Calculations on CuAl3As2Te2 (space group P-4m2) (temperature: 300, grain: 20) with Boltzmann equation in PET-MAD, on a structure that the potential relaxed and DFT didn't yield a coherence fraction κC/κL at 300 K (MLIP, BTE) of 0.39 %, a MLIP-BTE ratio of four-phonon to total scattering for heat-conducting modes at T = 300 K of 12.8 %, a mean free path above which phonons carry half of the heat at 300 K (Boltzmann transport, machine-learned potential) of 154.9 nm, a MLIP lattice thermal conductivity in the a direction at 300 K from the phonon BTE of 17.47 W/(m·K), a lattice contribution to the thermal conductivity along b at 300 K (Boltzmann transport, ML interatomic potential) of 17.47 W/(m·K) and a κL,c(300 K) from MLIP + phonon BTE of 9.80 W/(m·K).

With Boltzmann equation in PET-MAD, on a structure that the potential relaxed and DFT didn't, we obtain for chalcopyrite AgAlTe2 (temperature: 300) a coherence fraction κC/κL at 300 K (MLIP, BTE) of 3.29 %, a MLIP-BTE ratio of four-phonon to total scattering for heat-conducting modes at T = 300 K of 22.3 %, a mean free path above which phonons carry half of the heat at 300 K (Boltzmann transport, machine-learned potential) of 79.4 nm, a MLIP lattice thermal conductivity in the a direction at 300 K from the phonon BTE of 2.43 W/(m·K), a lattice contribution to the thermal conductivity along b at 300 K (Boltzmann transport, ML interatomic potential) of 2.43 W/(m·K) and a κL,c(300 K) from MLIP + phonon BTE of 2.25 W/(m·K).

With Boltzmann equation in PET-MAD, on a structure that the potential relaxed and DFT didn't, we obtain for CdTe (space group F-43m) (temperature: 300, grain: 20) a coherence fraction κC/κL at 300 K (MLIP, BTE) of 2.13 %, a MLIP-BTE ratio of four-phonon to total scattering for heat-conducting modes at T = 300 K of 37.3 %, a mean free path above which phonons carry half of the heat at 300 K (Boltzmann transport, machine-learned potential) of 179.8 nm, a MLIP lattice thermal conductivity in the a direction at 300 K from the phonon BTE of 5.56 W/(m·K), a lattice contribution to the thermal conductivity along b at 300 K (Boltzmann transport, ML interatomic potential) of 5.56 W/(m·K) and a κL,c(300 K) from MLIP + phonon BTE of 5.56 W/(m·K). Experiment gives it a thermal conductivity of 7.5 W/(m K) (300 K).

Calculations on ZnTe (space group F-43m) (temperature: 300) with Boltzmann equation in PET-MAD, on a structure that the potential relaxed and DFT didn't yield a coherence fraction κC/κL at 300 K (MLIP, BTE) of 1.00 %, a MLIP-BTE ratio of four-phonon to total scattering for heat-conducting modes at T = 300 K of 24.0 %, a mean free path above which phonons carry half of the heat at 300 K (Boltzmann transport, machine-learned potential) of 728.0 nm, a MLIP lattice thermal conductivity in the a direction at 300 K from the phonon BTE of 27.99 W/(m·K), a lattice contribution to the thermal conductivity along b at 300 K (Boltzmann transport, ML interatomic potential) of 27.99 W/(m·K) and a κL,c(300 K) from MLIP + phonon BTE of 27.99 W/(m·K). Measurements on it find a thermal conductivity of 0.18 W/(cm K), or 18 W/(m K) (cubic, 300 K) and a thermal conductivity of 18 W/(m K) (300 K).

Calculations on ordered Ga0.8Al0.2Sb (space group Imm2) (temperature: 300) with Boltzmann equation in PET-MAD, on a structure that the potential relaxed and DFT didn't yield a coherence fraction κC/κL at 300 K (MLIP, BTE) of 0.67 %, a MLIP-BTE ratio of four-phonon to total scattering for heat-conducting modes at T = 300 K of 19.7 %, a mean free path above which phonons carry half of the heat at 300 K (Boltzmann transport, machine-learned potential) of 1080.2 nm, a MLIP lattice thermal conductivity in the a direction at 300 K from the phonon BTE of 39.54 W/(m·K), a lattice contribution to the thermal conductivity along b at 300 K (Boltzmann transport, ML interatomic potential) of 30.55 W/(m·K) and a κL,c(300 K) from MLIP + phonon BTE of 36.29 W/(m·K).

Calculations on ZnS (space group F-43m) (temperature: 300) with Boltzmann equation in PET-MAD, on a structure that the potential relaxed and DFT didn't yield a coherence fraction κC/κL at 300 K (MLIP, BTE) of 1.19 %, a MLIP-BTE ratio of four-phonon to total scattering for heat-conducting modes at T = 300 K of 23.4 %, a mean free path above which phonons carry half of the heat at 300 K (Boltzmann transport, machine-learned potential) of 411.7 nm, a MLIP lattice thermal conductivity in the a direction at 300 K from the phonon BTE of 44.33 W/(m·K), a lattice contribution to the thermal conductivity along b at 300 K (Boltzmann transport, ML interatomic potential) of 44.33 W/(m·K) and a κL,c(300 K) from MLIP + phonon BTE of 44.33 W/(m·K). In experiments on ZnS (F-43m), the thermal conductivity is 27 W/(m K) (300 K) and the thermal conductivity is 27 W/(m K) (m-ZnS grade).

Calculations on Ba2ZnGe2O7 (space group P-421m) (temperature: 300) with Boltzmann equation in PET-OMat, on a structure that the potential relaxed and DFT didn't yield a coherence fraction κC/κL at 300 K (MLIP, BTE) of 14.74 %, a MLIP-BTE ratio of four-phonon to total scattering for heat-conducting modes at T = 300 K of 8.6 %, a mean free path above which phonons carry half of the heat at 300 K (Boltzmann transport, machine-learned potential) of 41.6 nm, a MLIP lattice thermal conductivity in the a direction at 300 K from the phonon BTE of 2.22 W/(m·K), a lattice contribution to the thermal conductivity along b at 300 K (Boltzmann transport, ML interatomic potential) of 2.22 W/(m·K) and a κL,c(300 K) from MLIP + phonon BTE of 1.57 W/(m·K).

Calculations on In2Ge2O7 (space group Fd-3m) (temperature: 300) with Boltzmann equation in PET-MAD, on a structure that the potential relaxed and DFT didn't yield a coherence fraction κC/κL at 300 K (MLIP, BTE) of 28.24 %, a MLIP-BTE ratio of four-phonon to total scattering for heat-conducting modes at T = 300 K of 14.2 %, a mean free path above which phonons carry half of the heat at 300 K (Boltzmann transport, machine-learned potential) of 9.7 nm, a MLIP lattice thermal conductivity in the a direction at 300 K from the phonon BTE of 3.15 W/(m·K), a lattice contribution to the thermal conductivity along b at 300 K (Boltzmann transport, ML interatomic potential) of 3.15 W/(m·K) and a κL,c(300 K) from MLIP + phonon BTE of 3.15 W/(m·K).

With Boltzmann equation in PET-MAD, on a structure that the potential relaxed and DFT didn't, we obtain for LaSiBO5 (space group P31) (temperature: 300) a coherence fraction κC/κL at 300 K (MLIP, BTE) of 13.45 %, a MLIP-BTE ratio of four-phonon to total scattering for heat-conducting modes at T = 300 K of 5.0 %, a mean free path above which phonons carry half of the heat at 300 K (Boltzmann transport, machine-learned potential) of 13.7 nm, a MLIP lattice thermal conductivity in the a direction at 300 K from the phonon BTE of 2.22 W/(m·K), a lattice contribution to the thermal conductivity along b at 300 K (Boltzmann transport, ML interatomic potential) of 2.22 W/(m·K) and a κL,c(300 K) from MLIP + phonon BTE of 4.29 W/(m·K).

With Boltzmann equation in PET-MAD, on a structure that the potential relaxed and DFT didn't, we obtain for Y3In2Ga3O12 garnet (temperature: 300) a coherence fraction κC/κL at 300 K (MLIP, BTE) of 16.54 %, a MLIP-BTE ratio of four-phonon to total scattering for heat-conducting modes at T = 300 K of 2.8 %, a mean free path above which phonons carry half of the heat at 300 K (Boltzmann transport, machine-learned potential) of 84.7 nm, a MLIP lattice thermal conductivity in the a direction at 300 K from the phonon BTE of 6.02 W/(m·K), a lattice contribution to the thermal conductivity along b at 300 K (Boltzmann transport, ML interatomic potential) of 6.02 W/(m·K) and a κL,c(300 K) from MLIP + phonon BTE of 6.02 W/(m·K).

With Boltzmann equation in PET-MAD, on a structure that the potential relaxed and DFT didn't, we obtain for Be2Sn2AsP3 (space group C2) (temperature: 300) a coherence fraction κC/κL at 300 K (MLIP, BTE) of 0.00 %, a MLIP-BTE ratio of four-phonon to total scattering for heat-conducting modes at T = 300 K of 6.0 %, a mean free path above which phonons carry half of the heat at 300 K (Boltzmann transport, machine-learned potential) of 387.0 nm, a MLIP lattice thermal conductivity in the a direction at 300 K from the phonon BTE of 25.40 W/(m·K), a lattice contribution to the thermal conductivity along b at 300 K (Boltzmann transport, ML interatomic potential) of 25.18 W/(m·K) and a κL,c(300 K) from MLIP + phonon BTE of 25.52 W/(m·K).

With Boltzmann equation in PET-MAD, on a structure that the potential relaxed and DFT didn't, we obtain for Zn3InGaO6 (space group R3m) (temperature: 300) a coherence fraction κC/κL at 300 K (MLIP, BTE) of 1.02 %, a MLIP-BTE ratio of four-phonon to total scattering for heat-conducting modes at T = 300 K of 8.8 %, a mean free path above which phonons carry half of the heat at 300 K (Boltzmann transport, machine-learned potential) of 118.9 nm, a MLIP lattice thermal conductivity in the a direction at 300 K from the phonon BTE of 27.84 W/(m·K), a lattice contribution to the thermal conductivity along b at 300 K (Boltzmann transport, ML interatomic potential) of 27.84 W/(m·K) and a κL,c(300 K) from MLIP + phonon BTE of 13.91 W/(m·K).